DFT results

Formula, Space group, Case, Functional, Remark, Theoretical smallest valence-to-conduction band gap at the same k-point [eV], experiment
TaNbO5, "P2_1/m, #11", strained +1.12% in shear between [100] and [010], r2SCAN meta-GGA, -, 3.172, -
ordered Ge0.5Sn0.5C, "P-6m2, #187", -, GW (G₀W₀@PBE), -, 1.844, -
CdZn2Te3, P3m1, -, DFT (PBEsol), -, 0.897, -
ordered MgTe0.75Se0.25, "P-43m, #215", -, r2SCAN meta-GGA, -, 2.716, -
HfTiSSe3, P3m1, on the lattice of HfZrSSe3, DFT (PBE), -, 0.164, -
Sc3InAl2N6, "P4mm, #99", (001)-plane biaxial strain: +0.8%, rSCAN, -, 0.861, -
ordered W0.5Mo0.5Se2, -, "two-dimensional structure, in-plane ε_xx = ε_yy = +3%", DFT (PBE), -, 1.191, -
Al2O3, R-3, +1.6% biaxial strain in the (0001) plane, DFT (PBEsol), -, 5.301, "unstrained Al2O3 (α (sapphire), R-3c): band gap = 8.8 eV"
LiNbO3-type zinc metagermanate, -, (0001)-plane biaxial strain: +2%, GW (G₀W₀@PBE), -, 3.166, -
α-quartz silica, "P3_221, #154", "under biaxial strain of +2% in the (0001) plane, other dimensions fixed", PBEsol+D3(BJ), -, 5.933, "unstrained SiO2 (P42/mnm): optical gap = 8.75 eV (single crystal, 290 K, optical absorption threshold)"
Sc4In3N7, "C2/m, #12", "+2% [010] uniaxial strain, lateral dimensions fixed", optB88-vdW, -, 1.694, -
Cs2PbSnBr6, "P4/mmm, #123", (110)-plane biaxial strain: -2.4%, PBE0, -, 2.238, -
In2AlAs3, "P3m1, #156", -, HSE06 hybrid DFT, -, 0.869, -
Nowotny–Juza lithium zinc phosphide, -, -, DFT (PBEsol), -, 1.663, -
In2GaAlN4, "P3m1, #156", -, DFT (PBEsol), -, 0.465, -
Cd6Se5Te, "P3m1, #156", -, HSE06 hybrid DFT, -, 0.852, -
α-silicon nitride, -, uniaxially strained by -0.8% along [0001], PBE0@PBE, -, 6.791, "unstrained Si3N4 (P31c): optical gap = 5.6 eV (powder, diffuse reflectance edge)"
MgZnSe2, P3m1, +0.5% uniaxial strain along [1-100], HSE06+SOC, -, 2.476, -
In3AlP4, Cm, "-2.4% uniaxial strain along [001], other dimensions held", vdW-DF-cx, -, 1.136, "In3AlP4 (alloy, P63mc): band gap = 2.05 eV (nanostructure, 300 K, cathodoluminescence)"
Ba3Ti2SnO9, "Cmmm, #65", uniaxially strained by -2.4% along [100], optB88-vdW, -, 2.444, -
cubic perovskite cesium calcium bromide, "Pm-3m, #221", -, HSE06 hybrid DFT, -, 5.874, -
WZ aluminum arsenide, -, (10-10)-plane biaxial strain: +1.2%, HSE06@PBE, -, 2.441, "unstrained AlAs (zincblende, F-43m): smallest direct gap = 3.03 eV (300 K, excitonic gap, high impurity content, photoluminescence)"
Sr2HfSnO6, "C2/m, #12", (001)-plane biaxial strain: +1%, HSE06@PBE, -, 5.546, -
KLaZr2Se6, P4/mmm, -, HSE06 hybrid DFT, "doubtful: the step to a band edge, which was taken from another method's bands, may not hold here", 0.895, -